Calculated properties

| Compound | Space group | Theory | Remark | Result | experiment |
|---|---|---|---|---|---|
| Ba₃Ga₂O₆ | I4/mmm | SevenNet-l3i5+D3(BJ) (machine-learned potential) | - | compression modulus 99 GPa | - |
| Hf₄WMn₅ | P4/mmm | DFT (PBEsol) | doubtful | density of states N(E) averaged over approximately EF ± 0.2 eV 0.902 states/eV per atom; maximum spin magnetic moment on a single atom 0.882 μB | - |
| Hg2GeSe4 | I-42m | GLLB-SC | - | calculated band gap Eg 1.28 eV | Hg2GeSe4 (I-4): band gap = 1.17 eV (powder, UV-vis diffuse reflectance) |
| C8H12Se4 | P-1 | rVV10 | - | Hill shear modulus 3.45 GPa; Young's modulus (Voigt–Reuss–Hill average) 9.42 GPa; Poisson's ratio (Voigt–Reuss–Hill average) 0.367 | - |